First-principles data

Compound	Space group	experiment	Method	Remark	Result
Ba2InIrO6	Fm-3m	-	HSE	-	theoretical direct band gap 1.29 eV
ZnTm₂BaO₅	Pnma	-	HSE	4f levels left out	theoretical direct band gap 4.73 eV
C14H9Cu2N5S2	P21	-	HSE	-	theoretical direct band gap 2.50 eV; theoretical band gap with SOC 2.36 eV
BaSbF₇	P1̄	-	HSE	-	theoretical direct band gap 5.66 eV; theoretical band gap with SOC 5.66 eV; theoretical spin-orbit-corrected direct band-gap energy 5.66 eV
CrAgSe₂	P6₃/mmc	CrAgSe2 (R3m): smallest direct gap 0.84 eV (film, 100 nm, optical absorption edge)	HSE	-	theoretical direct band gap 1.84 eV
SrCuF5	C2/c	-	HSE	-	theoretical direct band gap 3.54 eV
Ba₃BiB₃O₉	R3̄	-	HSE	-	theoretical direct band gap 4.65 eV; theoretical band gap with SOC 3.89 eV; theoretical spin-orbit-corrected direct band-gap energy 3.91 eV
Al₂GaN₃	Cm	Al2GaN3 (alloy, P63mc): band gap 4.87 eV (film, optical transmittance and reflectance)	HSE	-	theoretical direct band gap 4.69 eV; theoretical band gap with SOC 4.68 eV
CsI₂	I4/mmm	-	HSE	-	theoretical direct band gap 2.14 eV; theoretical band gap with SOC 1.96 eV; theoretical spin-orbit-corrected direct band-gap energy 1.96 eV
KNa2HfCl8	P2/m	-	HSE	-	theoretical direct band gap 1.71 eV; theoretical band gap with SOC 1.74 eV
CoHPO₄·H₂O	R3̄	-	HSE	-	theoretical direct band gap 4.85 eV
NaSi₂N₃	Cmc2₁	-	GW (G0W0@r²SCAN)	-	theoretical direct band gap 6.64 eV; QP weight at the VBM 0.80; Z_CBM 0.84
MgSn(PO4)2	C2/m	-	HSE	-	theoretical direct band gap 5.01 eV; theoretical band gap with SOC 4.95 eV; theoretical spin-orbit-corrected direct band-gap energy 5.02 eV
NpP₂BrO₈	P1̄	-	HSE	-	theoretical direct band gap 1.86 eV
RbH₂PO₃S	Cm	-	HSE	-	theoretical direct band gap 5.96 eV; theoretical band gap with SOC 5.90 eV
PdP₂O₇	P2₁/c	-	HSE	-	theoretical direct band gap 2.62 eV; theoretical band gap with SOC 2.63 eV
FeBiTl₂O₆	C2/c	-	HSE	-	theoretical direct band gap 2.39 eV; theoretical band gap with SOC 2.34 eV
ordered K₁.₅Li₀.₅ZnF₄	P3̄m1	-	HSE	-	theoretical direct band gap 7.16 eV; theoretical band gap with SOC 7.15 eV
TiTlNa₂Cl₆	P1	-	r²SCAN+U+rVV10	-	theoretical direct band gap 1.75 eV; theoretical band gap with SOC 1.65 eV
ordered K₁.₅Na₀.₅PO₃F	P3̄m1	-	HSE	-	theoretical direct band gap 6.51 eV; theoretical band gap with SOC 6.51 eV
RhCoCsS₃	P2₁/m	-	HSE	-	theoretical direct band gap 2.13 eV
Li3Tm2ScSe6	C2/m	-	HSE	4f levels left out	theoretical direct band gap 2.90 eV
Ag₂RbPSe₃S	Cm	-	r²SCAN+rVV10	-	theoretical direct band gap 1.50 eV
Ca₂SiS₄	Fddd	-	HSE	-	theoretical direct band gap 3.88 eV; theoretical band gap with SOC 3.72 eV
Pr₂C₃N₆	C2/m	-	HSE	4f levels left out	theoretical direct band gap 3.67 eV
TiMnO₃	R3c	-	HSE	-	theoretical direct band gap 3.33 eV
Fe₄P₃O₁₅H₃	C2/c	-	HSE	-	theoretical direct band gap 3.70 eV
wolframite TaInO₄	P2/c	-	GW (G0W0@r²SCAN)	-	theoretical direct band gap 5.91 eV; QP weight at the VBM 0.77; Z_CBM 0.82; theoretical band gap with SOC 5.70 eV; theoretical spin-orbit-corrected direct band-gap energy 5.90 eV
AgCuSe	Cm	-	HSE	-	theoretical direct band gap 1.01 eV; theoretical band gap with SOC 0.95 eV
Bi₃AgTe₅	C2/m	-	HSE	-	theoretical direct band gap 0.66 eV; theoretical band gap with SOC 0.00 eV
VSrRbF₆	Imma	-	HSE	-	theoretical direct band gap 3.87 eV
FeRb₂Cl₄	I4/mmm	-	HSE	-	theoretical direct band gap 4.03 eV